Calculated properties

Within GLLB-SC, an isolated sheet of In₂Ga₂SSe₃ (biaxially strained in plane by +0.75%) is found to have an effective mass of electrons of 0.23 m_e.
Within MACE-MPA-0 (machine-learned potential), tetragonal K₂TaNbO₆ (P4/mmm, tetragonal) is found to have a V/N of 13.2 Å^3/atom.
Within PET-OMAD-S (machine-learned potential), hexagonal Mo₃InTe₃ (P6₃/m, hexagonal) is found to have a V/N of 24.7 Å^3/atom.
Within DFT-PBEsol, orthorhombic HfZrNb₂O₈ (Pmm2, orthorhombic) (ε_biax = +0.5% in the (001) plane) is found to have a maximum first-shell bond length around niobium of 2.373 angstrom and a strain component in the direction normal to (001) of -0.304 %.
orthorhombic LiLaRu₂O₆ (Imm2, orthorhombic) was studied in MACE-MPA-0 (machine-learned potential), where its lowest Γ-point phonon frequency excluding acoustic modes (imaginary reported as negative) equals 75.76 cm-1.
Within PET-OMat-S (machine-learned potential), orthorhombic Y₃Ga₈ (Immm, orthorhombic) is found to have a V/N of 20.4 Å^3/atom.
tetragonal SrCaTi₂O₆ (P4mm, tetragonal) (ε_biax = +3.6% in the (001) plane) was studied in DFT-r2SCAN, where its effective mass of electrons equals 0.65 m_e.
WNbCN (Pmm2) (on the lattice of TaNbCN) was studied in DFT-PBEsol, where its average nearest-neighbour interatomic distance equals 2.210 angstrom and its W-site bond length averaged over the 6 nearest neighbours equals 2.213 angstrom.
orthorhombic Pt₅Ga₃ (Cmmm, orthorhombic) was studied in MACE-MPA-0 (machine-learned potential), where its V/N equals 15.2 Å^3/atom. When it is measured, the volume is 14.74 Å³/atom (diffraction).
cubic ordered Si₀.₈₇₅Ge₀.₁₂₅ (P4̄3m, cubic) was studied in GFN1-xTB (tight binding), where its calculated lowest direct bandgap equals 0.234 eV.
Within DFT-PBEsol, rhombohedral FeMnSSe (R3m, rhombohedral) (ε_biax = +2.4% in the (101̄0) plane) (remark: doubtful) is found to have a N(E) within ~0.2 eV of E_F of 0.488 states/eV per atom and a degree of spin polarisation around E_F of 53.19 %.
Ga4Al2P3As3 (P-4m2) was studied in SevenNet-0 (machine-learned potential), where its formation energy per atom equals -0.46 eV/atom.